Simulation summary

1. antigorite m = 17 (Mg<sub>48</sub>Si<sub>34</sub>O<sub>147</sub>H<sub>62</sub>): BLYP C33 183 GPa, C44 62.8 GPa, C66 15.5 GPa
2. stannic fluoride (I4/mmm): r2SCAN+D3 lattice constant a 4.069 angstrom, lattice constant c 7.768 angstrom; vs expt.: a = 4.048, c = 7.93 Å (SnF4 type)
3. tetragonal scheelite bismuth vanadium tetraoxide: BLYP electronic part of the relative permittivity (ε<sub>el</sub>) 6.77
4. Lu<sub>5</sub>Si<sub>3</sub> (P6<sub>3</sub>/mcm): PBEsol formation energy -0.74 eV per atom
5. Ti<sub>4</sub>Sm<sub>2</sub>BaO<sub>12</sub> (Pm): r2SCAN+D4 lattice constant a 12.160 angstrom, b-axis lattice constant 7.604 angstrom, lattice constant c 22.411 angstrom, interaxial angle β 90.38 degrees
6. W<sub>10</sub>O<sub>29</sub> (P2/m): revPBE formation energy -2.03 eV per atom; vs expt.: formation enthalpy = -16200 kJ/mol for W20O58 (monoclinic)
7. indium trichloride (C2/m): HSE06 calculated band gap 5.18 eV
8. bismuth copper selenium oxide (P4/nmm): r2SCAN+rVV10, corrected for spin-orbit coupling calculated band gap 0.24 eV; vs expt.: band gap = 0.82 eV (powder, infrared diffuse reflectance)
9. europous oxide (Fm-3m): B3LYP formation energy -2.93 eV per atom; vs expt.: formation enthalpy = -589.9 kJ/mol (cubic, 298 K)
10. manganese selenophosphate (R-3): B3LYP (remark: it relaxed far from the starting structure) calculated smallest direct band-gap energy E<sub>g</sub>,dir 2.97 eV; vs expt.: optical gap = 2.27 eV (at an unstated temperature, by optical absorption)
11. C14 Mn<sub>2</sub>Hf (P6<sub>3</sub>/mmc): optB86b-vdW lattice constant a 4.856 angstrom, lattice constant c 8.076 angstrom; vs expt.: a = 4.995, c = 8.213 Å (diffraction)
12. bcc molybdenum: LDA magnetization M 0.00 μB/atom